Computed values

DFT-HSE06 run on Zn7Ge(SH)8Cl8 (space group P1) finished: theoretical smallest direct band-gap energy Eg,dir = 4.42 eV, theoretical Eg (with SOC) = 4.41 eV
r2SCAN+rVV10 run on ordered Hg0.5Cd0.5BeSe2 (space group I-4) finished: theoretical smallest direct band-gap energy Eg,dir = 1.70 eV
DFT-HSE06 run on Ca3MgTi2O8 (space group P21/c) finished: theoretical smallest direct band-gap energy Eg,dir = 6.14 eV
DFT-r2SCAN run on Li3Ta8Co8Ga3Sn5 (space group R3m) finished: theoretical smallest direct band-gap energy Eg,dir = 1.07 eV
DFT-HSE06 run on CdBeS2 (space group I-42d) finished: theoretical smallest direct band-gap energy Eg,dir = 3.56 eV, theoretical Eg (with SOC) = 3.55 eV
DFT-HSE06 run on CsTbMo2O8 (space group Pccm) (remark: 4f levels left out) finished: theoretical smallest direct band-gap energy Eg,dir = 4.99 eV
DFT-HSE06 run on Bi2Mo5O18 (space group C2) finished: theoretical smallest direct band-gap energy Eg,dir = 3.36 eV, theoretical Eg (with SOC) = 3.39 eV
DFT-HSE06 run on ordered Hg0.5Cd0.5Te0.5Se0.5 (space group I212121) finished: theoretical smallest direct band-gap energy Eg,dir = 0.64 eV, theoretical Eg (with SOC) = 0.43 eV
DFT-HSE06 run on SrAl2Te4 (space group I422) finished: theoretical smallest direct band-gap energy Eg,dir = 2.32 eV
DFT-HSE06 run on wolframite-type GaTaO4 finished: theoretical smallest direct band-gap energy Eg,dir = 5.41 eV, theoretical Eg (with SOC) = 5.20 eV, mass density = 8.22 g/cm^3, energy relative to competing phases = 9 meV atom⁻¹ [experiment: band gap = 4.61 eV (powder, diffuse reflectance)]
DFT-HSE06 run on Ba4Al5SiAsO12 (space group I-4) finished: theoretical smallest direct band-gap energy Eg,dir = 2.17 eV, theoretical Eg (with SOC) = 2.12 eV
rev-vdW-DF2 run on NaBiMg2ZnTe5 (space group R3m) finished: theoretical smallest direct band-gap energy Eg,dir = 1.30 eV
DFT-HSE06 run on FrLi3Al8Sb4Te8 (space group P1) finished: theoretical smallest direct band-gap energy Eg,dir = 1.72 eV, theoretical Eg (with SOC) = 1.57 eV
DFT-HSE06 run on TlAgCd2Se4 (space group I-42m) finished: theoretical smallest direct band-gap energy Eg,dir = 0.66 eV, theoretical Eg (with SOC) = 0.56 eV
DFT-HSE06 run on Mg2CdTeSe2 (space group Pmn21) finished: theoretical smallest direct band-gap energy Eg,dir = 1.94 eV, theoretical Eg (with SOC) = 1.85 eV
DFT-HSE06 run on Be4W2H12C3O8F4 (space group Cmc21) finished: theoretical smallest direct band-gap energy Eg,dir = 6.45 eV, theoretical Eg (with SOC) = 6.39 eV
HSE06+D3 run on HgCdGeS4 (space group Pc) finished: theoretical smallest direct band-gap energy Eg,dir = 2.69 eV, theoretical Eg (with SOC) = 2.67 eV, mass density = 5.20 g/cm^3, energy relative to competing phases = 10 meV atom⁻¹
DFT-HSE06 run on TiMo6S14Br12 (space group R-3m) finished: theoretical smallest direct band-gap energy Eg,dir = 2.47 eV
DFT-HSE06 run on BaIr2P2 (space group P3221) finished: theoretical smallest direct band-gap energy Eg,dir = 0.49 eV, theoretical Eg (with SOC) = 0.34 eV
DFT-HSE06 run on Ca11Al14O32 (space group C2) finished: theoretical smallest direct band-gap energy Eg,dir = 4.90 eV
DFT-HSE06 run on Ca3Lu2O6 (space group C2/m) finished: theoretical smallest direct band-gap energy Eg,dir = 5.79 eV
DFT-HSE06 run on MgIn2Se4 (space group I-4) finished: theoretical smallest direct band-gap energy Eg,dir = 2.30 eV, theoretical Eg (with SOC) = 2.16 eV
DFT-HSE06 run on Pb2As2O7 (space group C2) finished: theoretical smallest direct band-gap energy Eg,dir = 3.65 eV
DFT-HSE06 run on Y2GaIrW2O12 (space group P21) finished: theoretical smallest direct band-gap energy Eg,dir = 2.43 eV
DFT-HSE06 run on MgGa2SnAs4 (space group I-42m) finished: theoretical smallest direct band-gap energy Eg,dir = 1.17 eV, theoretical Eg (with SOC) = 1.05 eV
DFT-HSE06 run on RaBa3SrO(O2)4 (space group I4mm) finished: theoretical smallest direct band-gap energy Eg,dir = 3.38 eV
DFT-HSE06 run on RbKO (space group F-43m) finished: theoretical smallest direct band-gap energy Eg,dir = 3.49 eV, theoretical Eg (with SOC) = 2.86 eV
DFT-HSE06 run on CdBeO2 (space group Pna21) finished: theoretical smallest direct band-gap energy Eg,dir = 3.14 eV, theoretical Eg (with SOC) = 2.95 eV, mass density = 6.07 g/cm^3, energy relative to competing phases = 78 meV atom⁻¹
DFT-HSE06 run on Y2WO6 (space group P212121) finished: theoretical smallest direct band-gap energy Eg,dir = 5.10 eV, mass density = 6.52 g/cm^3, energy relative to competing phases = 8 meV atom⁻¹ [experiment: Y2WO6 (P21/m): density = 6630 kg/m³]